{"compound": "VCr₃MgS₈", "space_group": "R3m", "method": "DFT (r2SCAN)", "μ_Cr [μ_B]": 2.68, "μ_V [μ_B]": 0.69}
{"compound": "ReMnBa₂O₆", "space_group": "Fm3̄m", "method": "DFT (r2SCAN)", "μ_Mn [μ_B]": 4.11, "μ_Re [μ_B]": -0.37}
{"compound": "Co2FeSi", "space_group": "Fm-3m", "method": "DFT (r2SCAN)", "μ_Co [μ_B]": 1.54, "μ_Fe [μ_B]": 3.10, "experiment": "ordered moment 1.2 μB (L2_1 full Heusler, for Co, 300 K, XMCD at L2), ordered moment 2.6 μB (L2_1 full Heusler, for Fe, 300 K, XMCD at L2)"}
{"compound": "Fe₃C", "space_group": "P6₃22", "method": "DFT (r2SCAN)", "μ_Fe [μ_B]": 2.31, "μ_C [μ_B]": -0.18}